Simulation summary

* ScInGeAl (space group No. 2): DFT-PBEsol mean atomic volume 18.9 Å^3/atom
* SrNb2O6 (space group No. 12): DFT-PBEsol mean atomic volume 14.5 Å^3/atom [measured: SrNb2O6 (P21/c): volume 13.18 Å³/atom (diffraction)]
* HfZr2S6 (space group No. 162): PET-OMAD-S+D3(BJ) (machine-learned potential) mean atomic volume 20.4 Å^3/atom
* Cu3Ga (space group No. 139): DFT-PBEsol mean atomic volume 12.0 Å^3/atom
* Zr2Ir3Cd2 (space group No. 166), uniaxial strain ε = -2.4% along [1-100]: HSEsol mean atomic volume 18.2 Å^3/atom
* CrSb2 (space group No. 140): OFR2 mean atomic volume 19.9 Å^3/atom [measured: CrSb2 (Pnnm): volume 22.59 Å³/atom (diffraction)]
* CdAlBiTe (space group R3m): PET-OMAD-S (machine-learned potential) mean atomic volume 32.9 Å^3/atom
* In3GaP3As (space group R3m): SevenNet-0 (machine-learned potential) mean atomic volume 25.8 Å^3/atom
* Pb4CdSnTe6 (space group P-3m1): DFT-r2SCAN mean atomic volume 33.2 Å^3/atom
* In2Te5 (space group No. 12), uniaxial strain ε = +1.5% along [010]: r²SCAN+D3(BJ) mean atomic volume 35.0 Å^3/atom [measured: unstrained In2Te5 (C2/c): volume 35.19 Å³/atom (diffraction)]
* Zn2SSe (space group No. 160), -1% (0001) biaxial strain: DFT-r2SCAN mean atomic volume 20.8 Å^3/atom
* Al4CO4 (space group No. 36), uniaxial strain ε = +0.75% along [001]: DFT-PBEsol mean atomic volume 12.5 Å^3/atom [measured: unstrained Al4CO4 (Cmc21): volume 12.46 Å³/atom (diffraction)]